DFT results

Task: estimate the MACE-MPA-0 (machine-learned potential) result for orthorhombic HfZrSnSiS8 [Pmmm, #47].
Answer: mean atomic volume 21.8 Å^3/atom

Q: What does DFT-PBEsol give for hexagonal Li2AuP [P63/mmc, #194] ((0001) biaxial strain, ε = -1.2%)?
A: The mean atomic volume is 14.7 Å^3/atom.

Q: What does SCAN give for C11b niobium disilicide?
A: The mean atomic volume is 14.7 Å^3/atom.
Experimentally, NbSi2 (P6222) has a volume of 14.60 Å³/atom (diffraction).

Task: estimate the DFT-PBE result for monoclinic SnCdZn2O4 [Pm, #6].
Answer: mean atomic volume 14.6 Å^3/atom

Task: estimate the DFT-PBE result for rhombohedral ordered GaP0.2Sb0.8 [R3m, #160].
Answer: mean atomic volume 28.1 Å^3/atom

Task: estimate the DFT-PBEsol result for tetragonal Mg6N2PSb [P4/mmm, #123].
Answer: mean atomic volume 15.3 Å^3/atom

Task: estimate the DFT-r2SCAN result for rhombohedral KLiTa2O6 [R32, #155] (pressurized to 8 GPa).
Answer: mean atomic volume 11.4 Å^3/atom

Task: estimate the DFT-PBE result for trigonal HgZrNSb [P3m1, #156].
Answer: mean atomic volume 26.9 Å^3/atom

Task: estimate the optB88-vdW result for monoclinic SnSi3C2Ge2 [Pm, #6] (pressurized to 20 GPa).
Answer: mean atomic volume 13.9 Å^3/atom

Task: estimate the rigid-ion Morse (force field) result for trigonal GeTiO4 [P-3m1, #164].
Answer: mean atomic volume 22.0 Å^3/atom

Q: What does DFT-PBEsol give for cubic Sr2MnVO6 [Fm-3m, #225] (remark: doubtful)?
A: The mean atomic volume is 10.9 Å^3/atom.

Q: What does PET-OMat-S (machine-learned potential) give for ScOs2 [P63/mmc] (+1% uniaxial strain along [1-100])?
A: The mean atomic volume is 16.9 Å^3/atom.

Task: estimate the Stillinger-Weber (force field) result for monoclinic ordered Cd0.5Hg0.5S [Cm, #8].
Answer: mean atomic volume 25.0 Å^3/atom

Q: What does optB88-vdW give for HfZrTi2O8 [I-4]?
A: The mean atomic volume is 10.9 Å^3/atom.

Q: What does PET-MAD-S 1.6 (machine-learned potential) give for trigonal ordered ZnS0.5Te0.5 [P3m1, #156] (-1.5% [1-100] uniaxial strain)?
A: The mean atomic volume is 23.8 Å^3/atom.

Task: estimate the DFT-PBE result for tetragonal LaVO2S [P4/mmm, #123].
Answer: mean atomic volume 15.0 Å^3/atom

Task: estimate the DFT-r2SCAN result for RbGeI3 [Pm-3m].
Answer: mean atomic volume 41.7 Å^3/atom
In the lab, it shows a volume of 43.07 Å³/atom (diffraction).

Task: estimate the rigid-ion Morse (force field) result for MgGeO3 [C2/m] (-2% biaxial strain in the (001) plane).
Answer: mean atomic volume 10.8 Å^3/atom
In experiments on unstrained MgGeO3 (C2/c), the volume is 10.88 Å³/atom (293 K, diffraction).

Q: What does DFT-PBE give for cubic Sr2HfSnO6 [Fm-3m, #225]?
A: The mean atomic volume is 14.0 Å^3/atom.

Q: What does PET-MAD-S 1.6 (machine-learned potential) give for monoclinic Sc5AlN6 [P2/m, #10]?
A: The mean atomic volume is 10.8 Å^3/atom.

Q: What does SevenNet-l3i5 (machine-learned potential) give for rhombohedral Hf4TiCN4 [R3m, #160] (+0.75% [11-20] uniaxial strain)?
A: The mean atomic volume is 11.5 Å^3/atom.

Q: What does PET-OMAD-S (machine-learned potential) give for rhombohedral Nb5CN4 [R-3m, #166] (pressurized to 3 GPa)?
A: The mean atomic volume is 10.5 Å^3/atom.

Q: What does MACE-MPA-0 (machine-learned potential) give for tetragonal ScGe2NbO8 [I-4, #82] (+2% [001] uniaxial strain)?
A: The mean atomic volume is 10.5 Å^3/atom.

Task: estimate the MACE-MPA-0 (machine-learned potential) result for monoclinic Lu2AlGaO6 [Cm, #8].
Answer: mean atomic volume 12.2 Å^3/atom